DFT results

rhombohedral TeZn in R3m; r²SCAN+D4; volume 28.2 Å³/atom [experiment: TeZn (F-43m): volume = 28.08 Å³/atom (diffraction)]
Kr in Fm-3m, at 2 GPa; HISS; onset of strong absorption (10 per μm) 10.07 eV; reflectance at 589 nm 4.181 %; refractive index at 589 nm 1.514; extinction coefficient at 589 nm 0.000; refractive index at 193 nm 1.607; extinction coefficient at 193 nm 0.000 [experiment: Kr (solid, Fm-3m) at ambient pressure: refractive index = 1.367 (at 589 nm, 67 K)]
wurtzite AsGa in P63mc, under biaxial strain of +1.5% in the (11-20) plane; DFT-HSE06; lattice constant a 4.040 Å; lattice constant c 6.692 Å; density 5.135 g/cm³; mean distance to the nearest neighbour 2.466 Å; shortest distance from Ga to its first shell of neighbours 2.466 Å; longest distance from Ga to its first shell of neighbours 2.496 Å [experiment: unstrained AsGa (F-43m): density = 5.32 g/cm³ (semi-insulating); unstrained AsGa (P63mc): a = 3.989, c = 6.564 Å (powder)]
MnFe5CoNi in Immm, -3% biaxial strain in the (001) plane; PBEsol+DMFT; largest lasting moment of a d shell in the paramagnet 1.979 μB; largest instantaneous moment of a d shell 2.720 μB
tetragonal Co2Ni5Sn in I4/mmm, P = 5 GPa; DFT-PBEsol; magnetic moment 0.62 μB/atom
tetragonal BiLu2O2 in I4/mmm, P = 4 GPa; DFT-r2SCAN; lattice constant a 3.754 Å; lattice constant c 12.95 Å; density 10.75 g/cm³; mean distance to the nearest neighbour 2.419 Å; shortest distance from O to its first shell of neighbours 2.170 Å; longest distance from O to its first shell of neighbours 2.170 Å [experiment: BiLu2O2 (ThCr2Si2 type, I4/mmm) at ambient pressure: a = 3.807, c = 13.026 Å (polycrystal, oxygen-deficient, nominal Lu2O1.0Bi2.0, powder XRD Rietveld)]
triclinic C7H7Cl2CuN7 in P-1, P = 1.5 GPa; r²SCAN+D3(BJ); volume 10.8 Å³/atom [experiment: C7H7Cl2CuN7 (P-1) at ambient pressure: volume = 12.40 Å³/atom (173 K, diffraction)]
PbSe in Pm-3m; DFT-PBEsol; density of states within about 0.2 eV of the Fermi level 0.487 states/eV per atom; mean Fermi velocity 5.246 10⁵ m/s
trigonal MoSe4Ta2Te2 in P3m1, (0001) biaxial strain, ε∥ = +4.5%, ε⊥ = 0; HSE12s+SOC; calculated band gap 0.00 eV
monoclinic LuO6SbSr2 in C2/m; DFT-PBEsol; shear modulus (Hill average) 72.12 GPa; Young's modulus (Hill average) 186.1 GPa; Poisson's ratio (Hill average) 0.290; longitudinal speed of sound in a polycrystal 5.958 km/s; transverse speed of sound in a polycrystal 3.238 km/s
orthorhombic GeO4Zr in Cmmm; mBJ; hole mass (harmonic mean over directions) 1.982 m_e
tetragonal GaMoTi4 in P4/mcc; vdW-DF-cx; density of states within about 0.4 eV of the Fermi level 1.281 states/eV per atom
orthorhombic ordered Ba0.5Ca0.5SnO3 in Amm2; mBJ; electron effective mass 0.25 m_e
AuCuZn2 in Pmmn, -1.6% biaxial strain in the (001) plane; HSEsol; density of states within about 0.2 eV of the Fermi level 0.207 states/eV per atom
monoclinic Al2AsGa4Sb5 in C2, (001) biaxial strain, ε∥ = +1%, ε⊥ = 0; MACE-MPA-0 (machine-learned potential); energy relative to the unstrained cell 2.090 meV/atom; mean in-plane stress, positive in tension 1.140 GPa
trigonal Ge2NiPdPt2 in P3m1, P = 1.5 GPa; LAK; density of states within about 0.2 eV of the Fermi level 0.354 states/eV per atom
rhombohedral Be3STe3Zn in R3m; DFT-HSE06; calculated smallest direct gap 2.554 eV; shear modulus (Hill average) 40.41 GPa; Young's modulus (Hill average) 99.97 GPa; elastic constant C11 121.9 GPa; elastic constant C12 34.80 GPa; elastic constant C13 31.42 GPa
rhombohedral Ag2AlO4Sc in R-3m; DFT-PBEsol; volume 12.3 Å³/atom
trigonal Mg3Se4Te2Zn3 in P3m1; EV93; hole mass (harmonic mean over directions) 0.504 m_e
tetragonal HgSnZr2 in P4/mmm; TM; calculated band gap 0.00 eV
trigonal Pt3Si3Ti2Zr in P3m1, under biaxial strain of +2% in the (0001) plane; DFT-PBEsol; hole mass (harmonic mean over directions) 0.634 m_e; energy relative to the unstrained cell 12.89 meV/atom; mean in-plane stress, positive in tension 5.946 GPa
cubic SiW in P213, +4.5% uniaxial deformation along [111]; PET-MAD-S 1.6 (machine-learned potential); energy relative to the unstrained cell 29.33 meV/atom; uniaxial stress, positive in tension 14.99 GPa
orthorhombic ordered W0.75Mo0.25O3 in Pmm2, under biaxial strain of -1% in the (010) plane; DFT-r2SCAN; longest distance from Mo to its first shell of neighbours 1.890 Å; strain normal to the (010) plane 0.823 %
rhombohedral Cd2Ga3Zn3 in R32, under biaxial strain of +1% in the (0001) plane; DFT-PBEsol (remark: doubtful); density of states within about 0.2 eV of the Fermi level 0.343 states/eV per atom; energy relative to the unstrained cell 0.434 meV/atom